First-principles data

We ran HSE on monoclinic Lu3 O8 Y1 [Cm] and found that its calculated energy gap is 5.90 eV.
When 3R-YCuO2 is calculated with HSE, the calculated energy gap is 3.95 eV. In experiments on YCuO2 (phase not stated), the optical gap is 3.5 eV.
When tetragonal Au1 K1 Se2 [P4/mbm] is calculated with r²SCAN, the a-axis lattice constant is 7.777 angstrom, the cell parameter along the c axis is 3.694 angstrom, the crystal density is 5.857 g cm⁻³, the mean nearest-neighbour (NN) spacing is 2.740 angstrom and the average distance between Se and its 2 nearest neighbours is 2.492 angstrom. As measured, it has a = 7.699, c = 3.665 Å (diffraction).
We ran GGA-PBEsol on MoPt2S6 [C2/m] and found that its DOS within ~0.2 eV of EF is 0.332 states/eV per atom, its spin polarization near the Fermi level is 58.75 % and its maximum site-projected spin moment is 1.565 Bohr magnetons.